{"formula": "Co2PdNi", "sg": "Cmmm", "xc": "revTPSS", "remark": "doubtful: it includes the strain energy of another functional's geometry", "E_f [eV atom⁻¹]": 0.08}
{"formula": "orthorhombic SnPd₃", "sg": "Pmmn", "case": "+1.6% biaxial strain in the (100) plane", "xc": "PET-OMat-S (machine-learned potential)", "cell volume per atom [Å3/atom]": 16.7, "measured": "unstrained SnPd3 (Pm-3m): volume = 15.61 Å³/atom (diffraction)"}
{"formula": "orthorhombic FeSc₃C₄", "sg": "Immm", "xc": "PBE", "density [g/cc]": 4.454, "avg. NN distance rNN [Å]": 1.871, "unit cell dimension a [Å]": 3.391, "lattice parameter b [Å]": 4.346, "lattice parameter c [Å]": 12.08, "⟨dNN⟩ (Fe site, 4-fold coordination) [Å]": 2.082, "measured": "a = 3.369, b = 4.382, c = 12.096 Å (293 K, diffraction, on the paper's own axes)"}
{"formula": "rhombohedral Sb₂MnFeO₆", "sg": "R3", "xc": "PBEsol", "cell volume per atom [Å3/atom]": 12.0}